When SnPtS2Se2 in C2/m is calculated with revTPSS, the hole effective mass (harmonic mean over directions) is 0.404 mₑ. We ran MACE-MPA-0 (machine-learned potential) on Li2MnSnS4 in I-42m and found that its elastic tensor component C44 is 21.96 GPa, its ν (Hill average) is 0.315, its longitudinal wave speed cL in a polycrystal is 4.634 km/s, its speed of sound (shear waves, polycrystal) is 2.410 km/s and its elastic Debye temperature θD is 286.2 K. When Ba4HfZrTi2O12 in Amm2 (+2% biaxial strain in the (100) plane, other dimensions held) is calculated with DFT (PBE), the me* is 0.81 mₑ. We ran HSE06@PBE on Ga3AlO6 in Cm and found that its calculated energy band gap is 4.20 eV. In experiments on Al0.5Ga1.5O3 (alloy, monoclinic beta, C2/m), the band gap is 5.15 eV (film, XPS energy loss onset). When InGa2As3 in Cm is calculated with r2SCAN meta-GGA, the mass per unit volume is 5.380 g/cc and the mean nearest-neighbor separation is 2.480 angstrom. We ran DFT (PBE) on a two-dimensional (2D) nanosheet of Ge (germanium) and found that its DOS within ~0.2 eV of EF is 0.120 states/eV per atom. We ran DFT-LDA on Mg2PtO4 in Imma (-1.5% uniaxial strain along [001]) and found that its longest O–neighbour distance in the first coordination sphere is 2.082 angstrom and its mean ε_trans is 0.534 %. We ran rev-vdW-DF2 on cubic tripotassium bismuthide in Fm-3m (+2% uniaxial strain along [110]) and found that its mean atomic volume is 41.0 Å3/atom. When unstrained K3Bi (P63/mmc) is measured, the volume is 45.17 Å³/atom (diffraction). When PbZnSeTe in R3m is calculated with DFT (PBE), the mean atomic volume is 29.6 Å3/atom. We ran DFT (PBEsol) on Hf3AuZn2 in P-3m1 (+2% uniaxial strain along [0001]) and found that its cell length a is 4.629 angstrom, its cell length c is 5.838 angstrom, its mass per unit volume is 13.23 g/cc, its mean nearest-neighbor separation is 2.840 angstrom, its minimum first-shell coordination distance d_min of Au is 2.858 angstrom and its longest Au–neighbour distance in the first coordination sphere is 2.919 angstrom. When Pt3NiGe2Si2 in Pm (+1.2% uniaxial strain along [010]) is calculated with SevenNet-0 (machine-learned potential), the mean atomic volume is 15.4 Å3/atom. We ran DFT (PBEsol) on NiAs-type vanadium monophosphide (remark: doubtful) and found that its Fermi-surface average of vF is 2.392 10⁵ m/s. When NbTa2C3 in P-3m1 is calculated with MACE-MPA-0 (machine-learned potential), the E_form is -0.61 eV atom⁻¹. When a two-dimensional (2D) nanosheet of HfSe2 (hafnium(IV) selenide) is calculated with DFT (PBEsol), the hole effective mass (harmonic mean over directions) is 0.174 mₑ. When SrTi2SnO6 in P4/mmm is calculated with DFT (PBEsol), the mean atomic volume is 11.9 Å3/atom. When InGa2P3 in R3 is calculated with PET-MAD-S 1.6 (machine-learned potential), the E_form is -0.44 eV atom⁻¹. We ran PBE+rVV10L on WZrS4 in P-6m2 (remark: doubtful) and found that its DOS within ~0.2 eV of EF is 0.187 states/eV per atom. We ran optB86b-vdW on Fe3Co4Pt5 in Pmmm and found that its DOS within ~0.4 eV of EF is 0.956 states/eV per atom, its electron spin polarization in an energy window around EF is -48.22 % and its largest atomic spin magnetic moment is 3.002 Bohr magnetons. We ran DFT (PBE) on AlB5P6 in Cm and found that its calculated energy band gap is 0.99 eV. When Pd6InBBi in P-6 (on the lattice of Pd6AlBBi) is calculated with r2SCAN meta-GGA, the DOS within ~0.2 eV of EF is 0.306 states/eV per atom. We ran DFT (PBE) on rock-salt InSe in Fm-3m and found that its DOS within ~0.2 eV of EF is 0.521 states/eV per atom. When ZrRuSi in P-62m (+1% biaxial strain in the (11-20) plane) is calculated with r2SCAN meta-GGA, the DOS within ~0.2 eV of EF is 0.422 states/eV per atom, the elastic strain energy is 3.452 meV per atom and the mean in-plane stress (negative in compression) is 3.533 GPa. We ran r2SCAN meta-GGA on ScAlN2 in Pna21 (remark: doubtful: it includes the strain energy of another functional's geometry) and found that its E_form is -1.77 eV atom⁻¹. When zinc-blende cadmium(II) oxide is calculated with PBE+D3(BJ), the cell length a is 5.109 angstrom, the mass per unit volume is 6.395 g/cc, the mean nearest-neighbor separation is 2.212 angstrom and the shortest interatomic distance involving Cd is 2.212 angstrom. Experimentally, CdO (rock-salt, Fm-3m) has a density of 8.15 g/cm³.